DFT results

Fe2Mo (P63/mmc, no. 194), +1.5% (11-20) biaxial strain
functional: MACE-MPA-0 (machine-learned potential)
strain-induced change in total energy: 6.416 meV per atom
average in-plane stress (σxx + σyy)/2 (tensile > 0): 5.370 GPa

Ba3CaAg4Se2Te2F4 (I4mm), +0.8% biaxial strain in the (001) plane
functional: DFT-r2SCAN
strain-induced change in total energy: 0.445 meV per atom
average in-plane stress (σxx + σyy)/2 (tensile > 0): 0.458 GPa

TiZnCd2 (P4/mmm, no. 123)
functional: DFT-r2SCAN
remark: doubtful: differences from other cells or methods may come from unequal k-meshes, smearings or other settings
second-order elastic constant C44: 58.02 GPa

Ba2RhPdSn4 (Amm2, no. 38), -3% (100) biaxial strain
functional: DFT-PBEsol
strain-induced change in total energy: 11.68 meV per atom
average in-plane stress (σxx + σyy)/2 (tensile > 0): -2.407 GPa

RhCo2Pt2Al5 (P4/mmm, no. 123)
functional: LAK
remark: doubtful: it includes the strain energy of another functional's geometry
formation energy from the elements: -0.78 eV atom⁻¹

MgHCl (P63/mmc, no. 194), +2.25% (11-20) biaxial strain
functional: DFT-r2SCAN
length of lattice vector a: 4.421 Å
lattice constant c: 7.246 Å
crystallographic density Dx: 1.687 g/cm³
nearest-neighbor distance averaged over all atoms: 2.045 Å
shortest H–neighbor distance in the first coordination shell: 1.812 Å
d_max from H to its first coordination shell: 1.812 Å

Pd5Cu3 (P4/mmm, no. 123)
functional: GAM
average volume per atom: 14.8 Å3/atom

1T-TiS2, uniaxial strain ∥ [0001]: +2%
functional: GFN1-xTB (tight binding)
remark: doubtful: it relaxed to a cell whose proportions differ from the given one's by over 8%
average volume per atom: 17.6 Å3/atom
measured: unstrained TiS2 (P-3m1): volume = 19.14 Å³/atom (diffraction)

Ni3CuIn2 (P3m1), on the lattice of Au3CuIn2
functional: DFT-HSE06
theoretical energy band gap: 0.00 eV

C7H5NS5 (P-1, no. 2), under uniaxial strain of -1.5% in the [100] direction, other dimensions fixed
functional: HISS
CBM effective mass: 1.45 m0

VPt3Se6Te2 (P3m1, no. 156), uniaxial strain ∥ [11-20]: +1%
functional: HSE06+D3(BJ)
theoretical energy band gap: 0.00 eV

NbW2Pt2Al4 (C222, no. 21), at p = 8 GPa
functional: DFT-r2SCAN
length of lattice vector a: 4.706 Å
unit-cell parameter b: 8.382 Å
lattice constant c: 6.825 Å
crystallographic density Dx: 11.82 g/cm³
nearest-neighbor distance averaged over all atoms: 2.607 Å
shortest Al–neighbor distance in the first coordination shell: 2.569 Å

β-MnB, +1.5% (010) biaxial strain
functional: DFT-PBEsol
total magnetic moment per atom: 0.90 Bohr magnetons per atom
measured: unstrained MnB (Pnma): saturation moment per atom = 0.96 μB (0 K)

CaAgSb (Pnma, no. 62), +1.5% (001) biaxial strain
functional: DFT-r2SCAN
average volume per atom: 25.4 Å3/atom
measured: unstrained CaAgSb (Pnma): volume = 24.75 Å³/atom (diffraction)

Sr2HfPtO6 (C2/m)
functional: DFT (LDA)
theoretical energy band gap: 1.66 eV

Heusler FeCo2Ge
functional: PBEsol+DMFT
largest paramagnetic-state d-shell local moment at long times: 2.537 Bohr magnetons
maximum instantaneous local moment of a d shell: 2.733 Bohr magnetons